| Compound | Symmetry | Case | experiment | Functional | V/N [Å^3/atom] |
|---|---|---|---|---|---|
| cubic K2SnCl6 | Fm-3m | - | volume = 27.64 Å³/atom (diffraction) | WC | 27.8 |
| ordered Mg₀.₅Zn₀.₅O | P4/mmm | -3% biaxial strain in the (001) plane | - | rigid-ion Morse (force field) | 9.0 |